With LDA, we obtain for a neutral Kr interstitial in K2ZnO2 [Ibam] (30-atom cell) a calculated largest eigenvalue gap in the neighborhood of the Fermi level of 2.086 eV and a calculated gap between the highest occupied and lowest unoccupied levels of 2.086 eV.

With DD-r2SCANH, we obtain for a neutral F vacancy in TlNiGaF6 [P312] (27-atom cell) a calculated largest eigenvalue gap in the neighborhood of the Fermi level of 4.103 eV, a calculated gap between the highest occupied and lowest unoccupied levels of 4.103 eV, a M_tot per cell of 5 Bohr magnetons and a max. atomic spin moment m_s of 1.854 Bohr magnetons.

With r2SCAN, we obtain for S substituting for Cl in K4AuCl3 [Pm-3m] (1 in 12) a calculated largest eigenvalue gap in the neighborhood of the Fermi level of 3.676 eV and a calculated gap between the highest occupied and lowest unoccupied levels of 0.000 eV.

As measured, undoped Ga2S3 (α, monoclinic, Cc) has an optical gap of 3.44 eV. Calculations on the point defect Ta(Ga) (site 2 of 2) in monoclinic Ga2S3 (1/12 substitution) with DD-r2SCANH (remark: doubtful) yield a calculated largest eigenvalue gap in the neighborhood of the Fermi level of 1.886 eV.

With HSE06, we obtain for the point defect O(F) (site 3 of 3) in F3In2 [No. 2] (1/18 substitution) (remark: doubtful: a missing or small moment may come from starting with too little spin, or none) a calculated largest eigenvalue gap in the neighborhood of the Fermi level of 0.501 eV and a calculated gap between the highest occupied and lowest unoccupied levels of 0.000 eV.

With LDA, we obtain for a neutral Se-on-Cu antisite (next to 1 Cu, 2 S, 2 Se and 2 Zr) in Cu2ZrSSeTe [P-1] (24-atom cell) (remark: doubtful: the moment doesn't fit the electron count, so bands are partly filled on this k-mesh) a calculated largest eigenvalue gap in the neighborhood of the Fermi level of 0.414 eV and a calculated gap between the highest occupied and lowest unoccupied levels of 0.000 eV.

Calculations on AgBa2O6Sb [No. 87] with HSE06 yield a calculated largest eigenvalue gap in the neighborhood of the Fermi level of 2.098 eV and a calculated gap between the highest occupied and lowest unoccupied levels of 2.098 eV.

With HSE06, we obtain for Ge5Si2Sn [No. 82] (remark: doubtful: differences from other cells or methods may come from unequal k-meshes, smearings or other settings) a calculated largest eigenvalue gap in the neighborhood of the Fermi level of 0.829 eV.

In experiments on undoped LuO4V (I41/amd), the band gap is 3.76 eV (optical absorption). With HISS, we obtain for the point defect Ta(Lu) in zircon LuO4V (1/6 substitution) (remark: doubtful) a calculated largest eigenvalue gap in the neighborhood of the Fermi level of 2.950 eV.

Calculations on Al3GaIn4Sb8 [No. 8] with r2SCAN yield a calculated largest eigenvalue gap in the neighborhood of the Fermi level of 0.647 eV and a calculated gap between the highest occupied and lowest unoccupied levels of 0.647 eV.

With AM05, we obtain for the point defect V(Br) (q = 0) (site 2 of 3) in BiBr5Sr4 [No. 12] (30 atoms per supercell) (remark: doubtful: a missing or small moment may come from starting with too little spin, or none) a calculated largest eigenvalue gap in the neighborhood of the Fermi level of 0.940 eV and a calculated gap between the highest occupied and lowest unoccupied levels of 0.000 eV.

With HSE06, we obtain for the point defect V(Pb) (q = 0) (site 2 of 3) in MgPb3Se2Te2 [No. 160] (32 atoms per supercell) a calculated largest eigenvalue gap in the neighborhood of the Fermi level of 1.032 eV and a calculated gap between the highest occupied and lowest unoccupied levels of 0.000 eV.

Calculations on GeHf2O8Si [No. 35] with TASK yield a calculated largest eigenvalue gap in the neighborhood of the Fermi level of 4.425 eV and a calculated gap between the highest occupied and lowest unoccupied levels of 4.425 eV.

When O4Sn3 (P21/c) is measured, the band gap is 2.46 eV (powder, nanostructure, UV-vis diffuse reflectance). With r2SCAN+D3(BJ), we obtain for the point defect Zr(Sn) (6-fold site) in O4Sn3 [No. 14] (16.7% Zr-doped) a calculated largest eigenvalue gap in the neighborhood of the Fermi level of 2.155 eV and a calculated gap between the highest occupied and lowest unoccupied levels of 2.155 eV.

Calculations on the point defect V(Sb) (q = 0) (site 2 of 2) in Al4As3InSb2 [No. 8] (30 atoms per supercell) with HLE16 yield a calculated largest eigenvalue gap in the neighborhood of the Fermi level of 0.341 eV and a calculated gap between the highest occupied and lowest unoccupied levels of 0.000 eV.

As measured, undoped NbO4Y (monoclinic fergusonite, C2/c) has a band gap of 4.56 eV (powder, 300 K, diffuse reflectance). Calculations on the point defect Te(Nb) in tetragonal NbO4Y [No. 88] (25% Te-doped) with HSE06 (remark: doubtful: a reported test of magnetic order or of stability may not show what is said of it) yield a calculated largest eigenvalue gap in the neighborhood of the Fermi level of 2.256 eV and a calculated gap between the highest occupied and lowest unoccupied levels of 1.400 eV.

With HSE06, we obtain for BiI6In2Na [No. 146] a calculated largest eigenvalue gap in the neighborhood of the Fermi level of 2.566 eV and a calculated gap between the highest occupied and lowest unoccupied levels of 2.566 eV.

With B1WC, we obtain for AlIn2O6Sc [No. 12] a calculated largest eigenvalue gap in the neighborhood of the Fermi level of 3.031 eV and a calculated gap between the highest occupied and lowest unoccupied levels of 3.031 eV.

Calculations on the point defect Se(S) in molybdenite (MoS2) [No. 194] (1/16 substitution) with r2SCAN-L yield a calculated largest eigenvalue gap in the neighborhood of the Fermi level of 0.950 eV and a calculated gap between the highest occupied and lowest unoccupied levels of 0.950 eV.

With rVV10, we obtain for MoSe4Te4W3 [No. 187] a calculated largest eigenvalue gap in the neighborhood of the Fermi level of 0.465 eV and a calculated gap between the highest occupied and lowest unoccupied levels of 0.465 eV.

Calculations on the point defect Ge(P) (q = 0) in AsBeGeP [No. 24] (64 atoms per supercell) with HSE06 yield a calculated largest eigenvalue gap in the neighborhood of the Fermi level of 1.130 eV and a calculated gap between the highest occupied and lowest unoccupied levels of 0.000 eV.

With HSE06, we obtain for Na substituting for K in KBS2 [R-3c] (1 in 6) a calculated largest eigenvalue gap in the neighborhood of the Fermi level of 3.807 eV and a calculated gap between the highest occupied and lowest unoccupied levels of 3.807 eV.

In experiments on undoped AuCl4Rb (layered ABX4 type, monoclinic, C2/c), the optical gap is 2.37 eV (powder absorption spectroscopy). Calculations on the point defect V(Cl) (q = 0) (2-fold site) in AuCl4Rb [No. 15] (36 atoms per supercell) with DD-RSH-CAM yield a calculated largest eigenvalue gap in the neighborhood of the Fermi level of 3.805 eV, a calculated gap between the highest occupied and lowest unoccupied levels of 3.805 eV, a M_tot per cell of 1 Bohr magnetons and a max. atomic spin moment m_s of 0.420 Bohr magnetons.

With HSE06, we obtain for the point defect Se(Cl) in Cl2H12O6Sr [No. 150] (1/4 substitution) a calculated largest eigenvalue gap in the neighborhood of the Fermi level of 2.847 eV, a calculated gap between the highest occupied and lowest unoccupied levels of 2.029 eV, a M_tot per cell of 1 Bohr magnetons and a max. atomic spin moment m_s of 0.538 Bohr magnetons.